Calculated properties

Within r2SCAN+rVV10 shifted to the HSE06 gap, monoclinic Na2SrCeCl8 [P2/m] is found to have a refractive index at 589 nm (at 40° from a) of 1.82, a refractive index at 589 nm (at 41° from c) of 1.85 and a refractive index at 589 nm (along b) of 1.87.
monoclinic TlLuP2S6 [P21] was studied in r2SCAN shifted to the HSE06 gap, where its refractive index at 589 nm (along b) equals 2.54, its refractive index at 589 nm (at 37° from a) equals 2.58 and its refractive index at 589 nm (at 41° from c) equals 2.62.
Within r2SCAN+rVV10 shifted to the HSE06 gap, C6H8Cl2F3N3 [Cmcm] is found to have a refractive index at 589 nm (along a) of 1.82, a refractive index at 589 nm (along b) of 1.89 and a refractive index at 589 nm (along c) of 1.61.
Within r2SCAN+rVV10 shifted to the HSE06 gap, tetragonal Bi2OS2 [P4/nmm] is found to have a refractive index at 589 nm (across c) of 4.80 and a refractive index at 589 nm (along c) of 3.51.
Within r2SCAN shifted to the HSE06 gap, scheelite-type TmVO4 is found to have a refractive index at 589 nm (across c) of 2.30 and a refractive index at 589 nm (along c) of 2.15.
monoclinic AgUBr6 [C2] was studied in r2SCAN+rVV10 shifted to the HSE06 gap, where its refractive index at 589 nm (along a) equals 2.37, its refractive index at 589 nm (along b) equals 2.52 and its refractive index at 589 nm (perpendicular to the ab plane) equals 2.60.
rhombohedral UO2F2 [R-3m] was studied in r2SCAN shifted to the HSE06 gap with spin–orbit coupling, where its refractive index at 589 nm (across c) equals 1.59 and its refractive index at 589 nm (along c) equals 1.89.
Within r2SCAN+rVV10 shifted to the HSE06 gap, orthorhombic Ba2MgAsP [Cmc21] is found to have a refractive index at 589 nm (along a) of 3.36, a refractive index at 589 nm (along b) of 3.32 and a refractive index at 589 nm (along c) of 3.44.
monoclinic SrHCl3 [P21/c] was studied in r2SCAN shifted to the HSE06 gap, where its refractive index at 589 nm (nearly perpendicular to the bc plane) equals 1.65, its refractive index at 589 nm (along b) equals 1.68 and its refractive index at 589 nm (at 4° from c) equals 1.79.
Within r2SCAN shifted to the HSE06 gap, trigonal Li2CeP2 [P-3m1] is found to have a refractive index at 589 nm (across c) of 4.82 and a refractive index at 589 nm (along c) of 3.92.
Within r2SCAN+rVV10 shifted to the HSE06 gap, trigonal Mg3O(OH)4 [P-3m1] is found to have a refractive index at 589 nm (across c) of 1.59 and a refractive index at 589 nm (along c) of 1.62.
monoclinic SrO2 [C2/c] was studied in r2SCAN shifted to the HSE06 gap, where its refractive index at 589 nm (nearly perpendicular to the ab plane) equals 1.68, its refractive index at 589 nm (along b) equals 1.70 and its refractive index at 589 nm (at 8° from a) equals 1.84.
Rb3NaCu2P2 [Pm] was studied in r2SCAN+rVV10 shifted to the HSE06 gap, where its refractive index at 589 nm (at 35° from a) equals 2.57, its refractive index at 589 nm (at 50° from c) equals 3.06 and its refractive index at 589 nm (along b) equals 3.70.
EuBO3 [P-1] was studied in r2SCAN shifted to the HSE06 gap, where its refractive index at 589 nm (at 46° from a) equals 1.88, its refractive index at 589 nm (at 24° from c) equals 2.16 and its refractive index at 589 nm (at 15° from b) equals 2.19.
Within r2SCAN+rVV10 shifted to the HSE06 gap, orthorhombic BPS4 [P222] is found to have a refractive index at 589 nm (along a) of 2.33, a refractive index at 589 nm (along b) of 2.32 and a refractive index at 589 nm (along c) of 2.19.
tetragonal YBiO2Br2 [P4mm] was studied in r2SCAN+rVV10 shifted to the HSE06 gap, where its refractive index at 589 nm (across c) equals 2.36 and its refractive index at 589 nm (along c) equals 2.22.
tetragonal Ra3Sc2S6 [I4/mmm] was studied in r2SCAN+rVV10 shifted to the HSE06 gap, where its refractive index at 589 nm (across c) equals 2.45 and its refractive index at 589 nm (along c) equals 2.35.
Within r2SCAN shifted to the HSE06 gap, Li2Ti2CoIrGe2 [P-4m2] is found to have a refractive index at 589 nm (across c) of 5.67 and a refractive index at 589 nm (along c) of 5.68.
Within r2SCAN shifted to the HSE06 gap, high-temperature monoclinic BiPO4 is found to have a refractive index at 589 nm (at 34° from a) of 1.92, a refractive index at 589 nm (along b) of 1.94 and a refractive index at 589 nm (at 41° from c) of 2.01.
EuMoO4F [P21/c] was studied in r2SCAN shifted to the HSE06 gap, where its refractive index at 589 nm (at 11° from a) equals 1.89, its refractive index at 589 nm (at 34° from c) equals 1.93 and its refractive index at 589 nm (along b) equals 1.94.
When NH4CdCl3 (Pnma) is measured, the refractive index is 1.711 (powder, at 589 nm, least principal value, grain immersion in white light). Within r2SCAN+rVV10 shifted to the HSE06 gap, orthorhombic NH4CdCl3 [Pnma] is found to have a refractive index at 589 nm (along a) of 1.78, a refractive index at 589 nm (along b) of 1.80 and a refractive index at 589 nm (along c) of 1.79.
Within r2SCAN+rVV10 shifted to the HSE06 gap, monoclinic Rb3Sr2PaS6 [C2/m] is found to have a refractive index at 589 nm (perpendicular to the ab plane) of 2.09, a refractive index at 589 nm (along b) of 2.14 and a refractive index at 589 nm (along a) of 2.14.
Within r2SCAN+rVV10 shifted to the HSE06 gap, C12H7FeNO3S3 [P21] is found to have a refractive index at 589 nm (at 12° from a) of 0.20, a refractive index at 589 nm (along b) of 1.74 and a refractive index at 589 nm (at 18° from c) of 2.34.
Within r2SCAN+rVV10 shifted to the HSE06 gap, monoclinic Cs2Li2CeSe4 [C2/m] is found to have a refractive index at 589 nm (at 7° from c) of 2.34, a refractive index at 589 nm (nearly perpendicular to the bc plane) of 2.69 and a refractive index at 589 nm (along b) of 2.75.